formula, symmetry, experimental value, method, remark, volume per atom [Å³ per atom]
Pd2NiGe4, C2/m, -, r2SCAN, -, 16.4
BaPt3, R-3m, -, PBEsol, -, 24.0
Fe8Mn, I4/mmm, -, MACE-MPA-0 (machine-learned potential), -, 11.7
LaMgZn, P-62m, -, PBEsol, -, 24.2
MnCo5Ni4, Pmmm, -, HSE06, doubtful, 12.0
CoCuSn4, P4/mmm, -, PBEsol, -, 20.2
SrLaAuSTe2, Cmcm, -, SevenNet-l3i5 (machine-learned potential), -, 29.9
BaAl2O4 (barium monoaluminate), P2_1/m, BaAl2O4 (P6322): volume 14.88 Å³/atom (diffraction), PBEsol, -, 11.9
L12 NbRu3, -, -, HSE06, -, 14.2
Au3Bi3In4, P3m1, -, PET-MAD-S 1.6 (machine-learned potential), -, 26.8
Cs4PdPtTe4, C2/m, -, TM, -, 37.4
CoCu8, I4/mmm, -, MACE-MPA-0 (machine-learned potential), -, 11.9
AcOPZn, P4/nmm, -, r2SCAN, -, 19.4
Al5Co2Ti, I4/mmm, -, r2SCAN, -, 13.5
W, Pm-3n, volume 16.42 Å³/atom (diffraction), PBEsol, -, 16.0
stannite Cu2HgGeTe4, I-42m, -, WC, -, 28.7